Experiment gives GaP (F-43m) a smallest direct gap of 2.78 eV (zincblende, 300 K). According to PBE0@PBE, zinc-blende GaP (space group F-43m) has a calculated smallest direct gap of 3.497 eV.

At the PW91 level, Ir2Ru (space group P-3m1) shows a calculated band gap of 0.00 eV.

At the GFN1-xTB (tight binding) level, ordered Sn0.375Si0.125Ge0.5 (space group P-43m) shows a volume of 26.7 Å³/atom.

According to PET-OMAD-S (machine-learned potential), a neutral missing germanium atom (site 2 of 5) in Sn2Si4CGe5 (space group P1) (24-atom cell, from the pure elements) has a formation energy of 1.34 eV.

At the LDA level, a neutral native fluorine interstitial in rock-salt lithium fluoride (32-atom cell) shows a net spin moment of the cell of 1 μB and a largest spin moment on one atom of 0.414 μB.

According to HSE06@PBE, the (010) surface of BaSeS (space group Cc) (9.9 Å film) has a calculated band gap of 2.24 eV.

According to PBEsol, Nb2ScYO8 (space group P2) (remark: doubtful) has a hole mass (harmonic mean over directions) of 2.369 m_e.

According to LDA, Hg substituting for Al in zinc-blende AlP (space group F-43m) (1 in 27) (remark: doubtful: it includes the strain energy of another functional's geometry) has a substitution energy of 2.40 eV.

At the PBE level, NaNCO (space group Cm) shows an electron effective mass of 0.66 m_e.

According to Stillinger-Weber (force field), ordered Cd0.125Hg0.625Zn0.25S0.5Se0.5 (space group Amm2) has a bulk modulus of 64 GPa.

At the LDA level, InAl2Sc3N6 (space group Cm) shows a calculated band gap of 0.62 eV.

According to PBE, substitutional zirconium on the bismuth site in a sheet of Bi2MnSe2Te2 (1 in 8) has a work function of 4.49 eV.

At the PET-OMat-S (machine-learned potential) level, Zr2V3Zn (space group R-3m) shows a volume of 16.7 Å³/atom.

Measurements on IrO2 (P42/mnm) find a volume of 10.68 Å³/atom (diffraction). At the r²SCAN level, pyrite-type iridium dioxide shows a volume of 9.7 Å³/atom.

At the PBEsol level, AlRu2Ge (space group P4/mmm) (remark: doubtful) shows a density of states within about 0.4 eV of the Fermi level of 0.461 states/eV per atom.

At the PBEsol level, Pd2CuPAs (space group Pmm2) shows a mean distance from Pd to its 6 nearest neighbours of 2.529 Å.

According to PBE+D3(BJ), Ti2Sn2AsSe7 (space group P3m1) (middle pair) has an interaction energy of the pair (negative for attraction) of -0.224 eV.

At the PBE level, a neutral missing rhodium atom (site 2 of 2) in IrRh3O8 (space group C2/m) (24-atom cell, from the pure elements) shows a formation energy of 4.51 eV.

According to r²SCAN, a (11-20) film of CoPt (about 8 Å thick ({110} on the underlying cubic axes)) has a work function of 4.78 eV.

At the PBE level, CoNiCu (space group Imm2) shows a lattice constant a of 2.499 Å, a lattice constant b of 3.578 Å, a lattice constant c of 7.528 Å, a density of 8.940 g/cm³, a mean distance to the nearest neighbour of 2.487 Å and a shortest distance between two atoms of 2.486 Å.

At the PW91 level, ordered Si0.75Ge0.25 (space group P-4m2) shows a volume of 21.2 Å³/atom.

According to PBEsol, a (100) slab of BiAs (bismuth arsenide) (about 11 Å thick, with Sb for the outermost As) has a work function of 4.11 eV.

According to r²SCAN, an atomically thin sheet of GeSb2S2Te2 (space group R3m) (2 layers) (remark: doubtful) has an ionization potential of 6.31 eV.

According to LDA, BiSbSTe2 (space group R3m) (remark: doubtful: it includes the strain energy of another functional's geometry) has a formation energy of -0.25 eV/atom.

According to PBEsol, the (11-20) surface of IrRu (space group R-3m) (4.0 Å film) has a surface energy of 3.31 J/m2.

At the MACE-MPA-0+D3(BJ) (machine-learned potential) level, ordered In0.25Ga0.75Sb (space group P-43m) shows a volume of 30.2 Å³/atom.

At the PET-OMat-S (machine-learned potential) level, ordered In0.125Ga0.5Al0.375Sb0.75As0.25 (space group Pm) shows a bulk modulus of 48 GPa.

According to PBEsol, the (010) surface of TiGeSi (space group Fdd2) (6.5 Å film) has a work function of 4.02 eV.

According to LAK, the (11-20) surface of delafossite AgInO2 (space group R-3m) (9.9 Å film) has an electron affinity of 4.36 eV.

As measured, SiO2 (amorphous) has an electron affinity of 0.9 eV (298 K). According to LDA, the (110) surface of stishovite (SiO2) (space group P42/mnm) (14.8 Å film) has an electron affinity of 4.23 eV.

At the PET-MAD-S 1.6 (machine-learned potential) level, a neutral missing silicon atom in ordered Sn0.25Si0.25Ge0.5 (space group P-4m2) (32-atom cell, from the pure elements) shows a formation energy of 2.26 eV.

According to PBE, the (101) surface of ZnIn2 (space group I4/mcm) (8.4 Å film) has a density of states within about 0.2 eV of the Fermi level of 0.419 states/eV per atom.